DFT results

| Compound | Space group | Method | Calculated energy band gap [eV] | measured |
|---|---|---|---|---|
| MgB2C | Cmcm | DFT-r2SCAN | 0.00 | - |
| ordered Ge0.5Si0.5C | P-4m2 | DFT-HSE06 | 2.29 | - |
| barium platinum iridium oxide (Ba2PtIrO6) | P-3m1 | DFT-PBEsol | 0.00 | - |
| manganese carbodiimide (MnCN2) | P63/mmc | DFT-HSE06 | 3.29 | MnCN2 (R-3m): band gap 3.4 eV (powder, 295 K, N K-edge X-ray emission and absorption) |